How well do first-principles methods describe CaSO4 (Cmcm)?

Shear modulus
- measured: 33.6 GPa (anhydrite, isotropic polycrystal average)
- measured: 29.1 GPa (anhydrite, isotropic polycrystal average)
- measured: 29.3 GPa (anhydrite, single crystal, 298 K, isotropic average)
- measured: 34 GPa (anhydrite)
- calculated, PBE: 30 GPa
- calculated, PBEsol: 26.5 GPa
- calculated, r2SCAN: 27 GPa

Bulk modulus
- measured: 54 GPa (anhydrite)
- measured: 54.9 GPa (anhydrite, single crystal, 298 K, adiabatic)
- measured: 56.1 GPa (anhydrite, isotropic polycrystal average)
- calculated, PBEsol: 46.73 GPa
- calculated, PBE: 59 GPa
- calculated, r2SCAN: 47 GPa

Formation energy
- measured: -1432.7 kJ/mol, or -2.4748 eV/atom (formation enthalpy, 298 K)
- measured: -342.4 kcal/mol, or -2.475 eV/atom (formation enthalpy, anhydrite, 298 K)
- measured: -1434.1 kJ/mol, or -2.4773 eV/atom (formation enthalpy, insoluble form, 298 K)
- calculated, PBE: -2.183 eV/atom
- calculated, r2SCAN: -2.352 eV/atom

Electronic dielectric constant
- measured: 2.5 (anhydrite, polycrystal, at optical frequencies)
- calculated, r2SCAN: 2.45

Highest zone-center phonon (calculated without LO-TO splitting)
- measured: 1160 cm⁻¹ (Raman)
- calculated, r2SCAN: 1244 cm⁻¹
- calculated, PBEsol: 1195 cm⁻¹

Longitudinal speed of sound
- measured: 5.631 km/s (295 K, Voigt-Reuss-Hill average of measured elastic constants)
- measured: 5640 m/s, or 5.64 km/s (anhydrite)
- measured: 5.63 km/s (from the bulk and shear moduli)
- calculated, PBEsol: 5.486 km/s

Young's modulus
- measured: 79 GPa (anhydrite)
- measured: 87 GPa (anhydrite)
- calculated, PBE: 76 GPa
- calculated, r2SCAN: 67 GPa
- calculated, PBEsol: 66.86 GPa

Volume
- measured: 12.73 Å³/atom (diffraction)
- measured: 12.73 Å³/atom (diffraction)
- measured: 12.73 Å³/atom (diffraction)
- calculated, PET-OMAD-S (machine-learned potential): 13.88 Å³/atom
- calculated, r2SCAN: 13.82 Å³/atom
- calculated, PBEsol: 13.82 Å³/atom
- calculated, LDA: 13.03 Å³/atom
- calculated, PBE: 13.27 Å³/atom
- calculated, MACE-MPA-0 (machine-learned potential): 14.59 Å³/atom

Density
- measured: 2.96 g/cm³ (orthorhombic, 298 K)
- measured: 2.98 g/cm³ (anhydrite)
- measured: 2.9 g/cm³ (anhydrite, specific gravity)
- calculated, PBE: 2.59 g/cm³
- calculated, PBEsol: 2.727 g/cm³
- calculated, r2SCAN: 2.73 g/cm³

Poisson's ratio
- measured: 0.28 (anhydrite, isotropic polycrystal average)
- measured: 0.27 (anhydrite, isotropic polycrystal average)
- measured: 0.273 (295 K, Voigt-Reuss-Hill average of measured elastic constants)
- measured: 0.26 (anhydrite)
- calculated, PBEsol: 0.262